Calculated properties

* indium aluminum gallium selenide (In2AlGaSe4) in #5: r2SCAN mean atomic volume 29 Å³/atom
* niobium molybdenum silicide (NbMo2Si6) in #21, (001) biaxial strain, ε = +1%: r2SCAN mean atomic volume 14 Å³/atom
* hafnium titanium selenide (HfTiSe4) in #10: r²SCAN+D3(BJ) mean atomic volume 24 Å³/atom
* Ru, ε_[11-20] = +3%, uniaxial: PET-OMAD-S (machine-learned potential) mean atomic volume 14 Å³/atom [measured: unstrained Ru (P63/mmc): volume 13.57 Å³/atom (diffraction)]
* scandium antimonide (ScSb) in #194, at 0.5 gigapascals: r²SCAN+rVV10 mean atomic volume 26 Å³/atom [measured: ScSb (Fm-3m) at ambient pressure: volume 25.05 Å³/atom (diffraction)]
* Ti-Ru-Ir-Sn compound TiRuIrSn in #119: LDA mean atomic volume 15 Å³/atom
* Hf-Ti-Ag compound HfTi2Ag3 in #123: HSE06 mean atomic volume 18 Å³/atom
* nickel gallium germanide (Ni4GaGe3) in #229: r²SCAN+rVV10 mean atomic volume 12 Å³/atom
* Mg2HgZnTe4 in Pmm2, +1.6% biaxial strain in the (100) plane: LDA mean atomic volume 32 Å³/atom
* La2MgGeO6 in #148, at 15 gigapascals: r2SCAN mean atomic volume 11 Å³/atom
* Mg4IrCuIn2 in P-6m2: HSE06 mean atomic volume 19 Å³/atom
* Mg4S2SeTe in #6: vdW-DF3-opt1 mean atomic volume 26 Å³/atom
* cesium bismuth fluoride (CsBi2F7) in #65: optB88-vdW mean atomic volume 20 Å³/atom
* hafnium zirconium boride (HfZr2B6) in #191: HSE06 mean atomic volume 10 Å³/atom
* Pt-Au compound Pt5Au in #123, at 5 gigapascals: PBEsol mean atomic volume 15 Å³/atom
* Zn4MgS4Se in #160, (0001) biaxial strain, ε = +3%: SOGGA mean atomic volume 21 Å³/atom
* Ca3CdF8 in Pm-3m: PET-OMAD-S (machine-learned potential) mean atomic volume 13 Å³/atom
* MgCd2HgTe4 in I-42m: r2SCAN mean atomic volume 35 Å³/atom
* BaLa2Ir in R3m: PBEsol mean atomic volume 38 Å³/atom
* Cd4SeS2Te in #8: HSE06 mean atomic volume 29 Å³/atom
* Li-Ag-Cu compound Li2AgCu2 in #139: HSE06 mean atomic volume 14 Å³/atom
* hafnium titanium silicide (HfTiSi) in #129, ε_[110] = +2.4%, uniaxial: r2SCAN mean atomic volume 17 Å³/atom
* calcium magnesium antimonide (CaMg2Sb2) in #164: LDA mean atomic volume 27 Å³/atom [measured: volume 28.51 Å³/atom (diffraction)]
* BaAg2AlS4 in I222: r2SCAN mean atomic volume 23 Å³/atom